We ran DFT (r2SCAN) on an antimony-on-calcium substitution in brownmillerite dicalcium aluminate (1/8 substitution) (remark: doubtful: the result may have an error that comes from the set-up or the analysis) and found that its maximum local spin moment is 0.156 Bohr magnetons.
Measurements on YTiO3 (Pnma) find an ordered moment of 0.753 μB (for Ti, 2 K, neutron powder diffraction). We ran r2SCAN+D3(BJ)-ATM on perovskite YTiO3 [Pnma] and found that its maximum local spin moment is 0.713 Bohr magnetons.
When Tl2MnSiSe4 [I-42m] is calculated with TASK (remark: not the ground state), the maximum local spin moment is 4.521 Bohr magnetons.
When a (010) slab of Ag<sub>2</sub>Cr<sub>2</sub>SiS<sub>6</sub> [C2/m] (d<sub>slab</sub> = 10.2 Å) is calculated with r2SCAN+rVV10 (remark: not the ground state), the maximum local spin moment is 2.855 Bohr magnetons.
We ran DFT-LDA on a (10-10) slab of CsVMo<sub>2</sub>O<sub>8</sub> [P-3m1] (d<sub>slab</sub> = 4.9 Å) and found that its maximum local spin moment is 1.038 Bohr magnetons.
We ran hybrid DFT (HSE06) on a 2D sheet of MnNb<sub>2</sub>S<sub>6</sub> and found that its maximum local spin moment is 3.346 Bohr magnetons.
We ran DFT (PBEsol) on HNiOCl [Cm] and found that its maximum local spin moment is 1.524 Bohr magnetons.
We ran hybrid DFT (HSE06) on NaGdSe<sub>2</sub> [R-3m] and found that its maximum local spin moment is 7.030 Bohr magnetons.